DFT results

Cd4Mg2STe5 (P3m1) | DFT-r2SCAN | formation energy from the elements -0.77 eV/atom
TaBiO5 (P4/n) | DFT-HSE06 | formation energy from the elements -1.66 eV/atom
In2AlGaS4 (C2) | DFT (LDA) | formation energy from the elements -0.68 eV/atom
Ag2ZnGeS2Se2 (Fmm2) | DFT-r2SCAN | formation energy from the elements -0.41 eV/atom
Sr2HfO4 (Pbam) | DFT-PBEsol | formation energy from the elements -3.21 eV/atom
Sr2Ca2Mg2AsP3 (Cm) | PET-OMat-S+D3(BJ) (machine-learned potential) | formation energy from the elements -1.11 eV/atom
PtNO2F6 (Cmmm) | DFT (LDA) (remark: doubtful: it includes the strain energy of another functional's geometry) | formation energy from the elements -1.18 eV/atom
Zr2NiAu (P4mm) | DFT-PBEsol | formation energy from the elements -0.41 eV/atom
TaPd3 (P63/mmc) | DFT-PBEsol | formation energy from the elements -0.49 eV/atom [expt.: TaPd3 (I4/mmm): formation enthalpy = -144.4 kJ/mol, or -0.3742 eV/atom (direct synthesis calorimetry at 1473 K)]
WMo2S5Te (Cm) | optB86b-vdW (remark: doubtful: it includes the strain energy of another functional's geometry) | formation energy from the elements -0.88 eV/atom
YNiSb (P63/mmc) | TPSS | formation energy from the elements -0.83 eV/atom
ZrGeO4 (I41/a) | DFT (LDA) (remark: doubtful: it includes the strain energy of another functional's geometry) | formation energy from the elements -3.05 eV/atom
WTi2O6 (C2) | DFT-HSE06 (remark: doubtful) | formation energy from the elements -2.53 eV/atom
CaAgSeCl (R-3m) | r²SCAN+D3(BJ) | formation energy from the elements -1.66 eV/atom
Y2ScRh3Ni3In3 (Imm2) | DFT (LDA) (remark: doubtful: it includes the strain energy of another functional's geometry) | formation energy from the elements -0.55 eV/atom
SrSb (P63/mmc) | BLYP | formation energy from the elements -1.12 eV/atom